First-principles data

LDA run on herzenbergite (SnS), (110) facet, 3.8 Å slab finished: calculated minimum direct band gap = 1.055 eV [lab value: bulk SnS (orthorhombic puckered-layer (Pmcn), Pnma): smallest direct gap 1.28 eV (300 K, polarized reflection/transmission)]
PBE run on In₂GaAs₂Sb (space group #8), Ga_{Sb}× center, 30-atom host supercell, chemical potentials taken from the elemental phases (remark: doubtful) finished: ΔE_f = 1.31 eV
r2SCAN run on GeBiSbTe₄ (space group #12) finished: a-axis length = 26.72 Å, b lattice parameter = 4.304 Å, cell parameter along the c axis = 7.526 Å, volumetric mass density = 7.048 g cm⁻³, average distance from each atom to its closest neighbor = 2.996 Å, lattice parameter β (conventional cell) = 95.79 deg
PBEsol run on intermetallic Ti₂Mo₃ (space group #12), (100) facet, 6.3 Å slab finished: surface energy γ = 2.56 J/m²